CsAgGeF6 (space group P312)
functional: r2SCAN meta-GGA
energy of formation: -2.52 eV/atom

In2AlP3 (space group Imm2), on the lattice of In2AlAs3
functional: AM05
lowest optical phonon at the zone centre (negative if imaginary): 72.99 cm⁻¹

rhombohedral Cu1 Mn1 O2 (space group R-3m)
functional: DFT (PBEsol)
volume: 11.2 Å³/atom
lab value: Cu1 Mn1 O2 (C2/m): volume = 11.38 Å³/atom (diffraction)

1T-platinum diselenide
functional: r2SCAN meta-GGA
remark: doubtful: it includes the strain energy of another functional's geometry
energy of formation: -0.43 eV/atom